Calculated properties

GFN1-xTB (tight binding) gives rhombohedral Ga4AlN5 (#160) (remark: without LO-TO splitting) a highest phonon wavenumber at q = 0 (without LO–TO splitting) of 528 cm⁻¹.

In experiments on unstrained HfSiO4 (I41/amd), the highest zone-centre phonon is 1018 cm⁻¹ (Raman spectroscopy). DFT-PBE predicts that cubic HfSiO4 (hafnium orthosilicate) (#216) (+2% (111) biaxial strain, out-of-plane dimension fixed) (remark: without LO-TO splitting) has a highest phonon wavenumber at q = 0 (without LO–TO splitting) of 994 cm⁻¹.

DFT-PBEsol gives trigonal GeC (germanium carbide) (#156) ((0001) plane strained biaxially by -1.5%) (remark: without LO-TO splitting) a highest phonon wavenumber at q = 0 (without LO–TO splitting) of 782 cm⁻¹.

CHGNet 0.3.0 (machine-learned potential) gives SnGeO4 (Cmmm) (+1.5% uniaxial strain along [100]) (remark: without LO-TO splitting) a highest phonon wavenumber at q = 0 (without LO–TO splitting) of 708 cm⁻¹.

PET-OMat-S (machine-learned potential) predicts that rhombohedral AuVO2 (#166) (remark: without LO-TO splitting) has a highest phonon wavenumber at q = 0 (without LO–TO splitting) of 606 cm⁻¹.

When unstrained NiWO4 (P2/c) is measured, the highest zone-centre phonon is 887 cm⁻¹ (powder, Raman scattering). DFT-r2SCAN predicts that NiWO4 (P2/c) (+2% uniaxial strain along [100]) (remark: not the ground state; without LO-TO splitting) has a highest phonon wavenumber at q = 0 (without LO–TO splitting) of 869 cm⁻¹.

PET-MAD-S 1.6 (machine-learned potential) predicts that LiCaIn2 (F-43m) (remark: without LO-TO splitting) has a highest phonon wavenumber at q = 0 (without LO–TO splitting) of 251 cm⁻¹.

PET-OMat-S (machine-learned potential) predicts that rhombohedral InGaPAs (#160) (+1% (0001) biaxial strain, out-of-plane dimension fixed) (remark: without LO-TO splitting) has a highest phonon wavenumber at q = 0 (without LO–TO splitting) of 298 cm⁻¹.

MACE-MPA-0 (machine-learned potential) predicts that orthorhombic YIn2GaSb4 (#25) (remark: without LO-TO splitting) has a highest phonon wavenumber at q = 0 (without LO–TO splitting) of 160 cm⁻¹.

PET-MAD-S 1.6+D3(BJ) (machine-learned potential) gives K2NaAlAs2 (Ibam) (remark: without LO-TO splitting) a highest phonon wavenumber at q = 0 (without LO–TO splitting) of 348 cm⁻¹.

PW91 predicts that a sheet of CaH2O2 (remark: without LO-TO splitting) has a highest phonon wavenumber at q = 0 (without LO–TO splitting) of 3876 cm⁻¹.

Measurements on unstrained GaN (F-43m) find a highest zone-centre phonon of 552 cm⁻¹. r2SCAN+rVV10 predicts that zinc blende gallium(III) nitride (#216) (+2.4% uniaxial strain parallel to [001]) (remark: without LO-TO splitting) has a highest phonon wavenumber at q = 0 (without LO–TO splitting) of 553 cm⁻¹.